Hf2ZnC in Cmcm, orthorhombic by the Boltzmann equation for a metal (r2SCAN, scaled by Ziman's formula, with PBEsol's spin-orbit correction) → phonon-limited resistivity at 77 K from the Ziman formula (r2SCAN, including any spin-orbit correction) 5.23 micro-ohm cm
MnIrCl6 in Fm-3m, cubic by r2SCAN → inverse absorption coefficient α⁻¹ at 30.4 nm from time-dependent density functional theory 76.2 nm, inverse absorption coefficient α⁻¹ at 58.4 nm from time-dependent density functional theory 10.8 nm, reflectance at a wavelength of 30.4 nm from time-dependent density functional theory 0.32 %, reflectance at a wavelength of 58.4 nm from time-dependent density functional theory 9.3 %
X2-Sc2SiO5 by r2SCAN → magnetization M 0.0 μB per atom
LiSO3Cl in C2/m, monoclinic by r2SCANh → optical permittivity ε_opt 2.14, wavenumber of the lowest optical phonon at the Γ point 56 cm⁻¹, maximum phonon frequency ω_max at Γ (with NAC) 1382 cm⁻¹
chalcopyrite AgAlS2 by HSE06+D3 → magnetization M 0.0 μB per atom
Co3B2 in P4/mbm, tetragonal by r2SCAN → maximum on-site magnetic moment 1.60 μ_B, magnetization 1.13 T, abs(P(EF)) 51 %, lowest energy among non-FM spin configurations, referenced to FM 31 meV per magnetic atom
Nb3B2 in P-3m1, trigonal by r2SCAN+rVV10 → current spin polarization P (majority minus minority) 0.00 %, rms electron velocity at the Fermi level 3.68 10⁵ m/s, lowest plasma frequency ωp along any direction 3.21 eV, ρ0λ 12.5 10⁻¹⁶ Ω m², resistivity–mean free path product along the most favorable axis 10.9 10⁻¹⁶ Ω m², resistivity times electron mean free path along the axis where the product is largest 17.6 10⁻¹⁶ Ω m²
YPd3S4 in Pm-3n, cubic, (211) surface plane by r2SCAN → work function φ 5.0 eV
Y3Hf2N4 in C2/m, monoclinic, (001) surface plane by r2SCAN → surface energy γ 1.9 J/m²
theta-Al2O3 by r2SCAN → static dielectric constant κ 8 [expt.: Al2O3 (α, R-3c): static permittivity = 10 (ceramic)]
zircon-type GdVO4 by HSE06 (remark: without scattering by spins) → κL along a at room temperature (HSE06, BTE) 7.10 W/m·K, κL along b at room temperature (BTE, HSE06) 7.10 W/m·K, phonon thermal conductivity along c at room temperature from Boltzmann transport calculations with the HSE06 hybrid functional 8.93 W/m·K, direction-averaged LTC in the isotopically pure limit at room temperature (phonon BTE at the HSE06 level) 7.74 W/m·K, lattice thermal conductivity along the most conductive direction at room temperature from the Boltzmann transport equation with HSE06 8.93 W/m·K [expt.: thermal conductivity = 8.5 W/(m K) (in the basal plane, 295 K, quasi-one-dimensional flash method), thermal conductivity = 9.5 W/(m K) (single crystal, along c, undoped, approximate literature average)]
Li2CaGeO4 in I-42m, tetragonal by r2SCAN, for one domain at 0 K → absolute c-axis piezoelectric strain coefficient d33 0.0 pC/N
NiInSb in F-43m, cubic by r2SCAN+rVV10 → cell volume per atom 20 Å3/atom
LaBiO2I2 in P4mm by r2SCAN → ε∞ (r2SCAN) 5.70
Ti3Ni2In in P4/mmm, tetragonal by r2SCAN, with independent particles → optical constant k of the film at 365 nm 2.84, n (film, λ = 365 nm) 2.92
Cs2Hf3Se6 in C2/m by r2SCAN+rVV10 → formation enthalpy -1.6 eV per atom